Formula & Symmetry & Case & experimental value & Theory & Remark & Bulk modulus B [GPa] \\
\hline
Mn2ZrSnO6 & R3 & - & - & rigid-ion Morse (force field) & - & 171 \\
SiC & I212121 & - & SiC (cubic, F-43m): bulk modulus = 225 GPa & r²SCAN & - & 190 \\
GaZnPtBa & R3m, no. 160 & - & - & PET-OMAD-S (machine-learned potential) & - & 56 \\
SnMg3Ge2Si2N8 & P1, no. 1 & - & - & PET-OMat-S (machine-learned potential) & - & 139 \\
AgCo & P-6m2, no. 187 & - & - & MACE-MPA-0 (machine-learned potential) & - & 135 \\
Sn2GeSi & P-4m2, no. 115 & - & - & PET-OMat-S (machine-learned potential) & - & 48 \\
Ag4PdCuSn2 & Pm & - & - & PET-OMat-S (machine-learned potential) & - & 87 \\
ZnSiN2 & R3m, no. 160 & - & - & MACE-MPA-0 (machine-learned potential) & - & 163 \\
HfGeN2 & P4/mmm & - & - & MACE-MPA-0 (machine-learned potential) & - & 163 \\
AlGa4P5 & I-4, no. 82 & - & - & PET-MAD-S 1.6+D3(BJ) (machine-learned potential) & - & 82 \\
Mg5STe4 & I4/mmm & - & - & PET-MAD-S 1.6 (machine-learned potential) & - & 45 \\
Ga2La & P6/mmm, no. 191 & using the YGa2 cell parameters & - & PW91 & - & 111 \\
Ni4PdPtFe2 & Amm2, no. 38 & - & - & EAM (force field) & - & 168 \\
NaCl-type GaN & - & - & bulk modulus = 208 GPa (NaCl type, bulk material, high-pressure phase, high-pressure X-ray diffraction) & PET-OMAD-S (machine-learned potential) & - & 246 \\
corundum-type Tl2O3 & - & - & Tl2O3 (cubic bixbyite-type, Ia-3): bulk modulus = 156 GPa (300 K, high-pressure angle-dispersive powder XRD) & SevenNet-0 (machine-learned potential) & - & 107 \\
Tl3In3LuMg & P-4m2, no. 115 & - & - & PET-OMat-S (machine-learned potential) & - & 39 \\
Ni3Pd3FeCo & P-4m2, no. 115 & - & - & SevenNet-l3i5 (machine-learned potential) & - & 128 \\
Al2Ca & P6/mmm, no. 191 & P6/mmm symmetry prior to optimization & Al2Ca (Fd-3m): bulk modulus = 47 GPa & GGA-PBE & - & 46 \\
Nb & - & - & bulk modulus = 175.7 GPa (isothermal, diamond anvil cell XRD) & vdW-DF-cx & - & 188 \\
Ni2RuScO6 & R3, no. 146 & - & - & PET-OMat-S (machine-learned potential) & not the ground state & 171 \\
MnFeCo3Ni3 & P-4m2 & - & - & SevenNet-l3i5 (machine-learned potential) & - & 196 \\
AlLa3B & Pm-3m, no. 221 & using the La3AlC cell parameters & - & PET-OMat-S (machine-learned potential) & - & 52 \\
NiTiSi & F-43m, no. 216 & - & - & GGA-PBE & - & 162 \\
MnFe3 & Pm-3m & - & - & GGA-PBEsol & doubtful & 318 \\
Nb2LaKO6 & P4/mmm, no. 123 & - & - & SevenNet-l3i5 (machine-learned potential) & - & 167 \\
CaFCl & P4/nmm, no. 129 & - & - & SevenNet-l3i5 (machine-learned potential) & - & 45 \\
MgPbSe2 & R-3m, no. 166 & - & - & SevenNet-0 (machine-learned potential) & - & 61 \\
ZrSnS4 & I-4 & - & - & MACE-MPA-0 (machine-learned potential) & doubtful: it relaxed to a cell whose proportions differ from the given one's by over 8% & 5 \\
SnWS2Se2 & P3m1 & - & - & r2SCAN+rVV10 & - & 42 \\
GaAlSbAs & R3m & - & - & MACE-MPA-0 (machine-learned potential) & - & 56 \\
BiSbSe3 & R3m & - & - & PBE+D4 & - & 43 \\
Ag2FBr & P4/nmm, no. 129 & - & - & PBE+D3 & doubtful: the cell is unstable against strain in DFT & 44 \\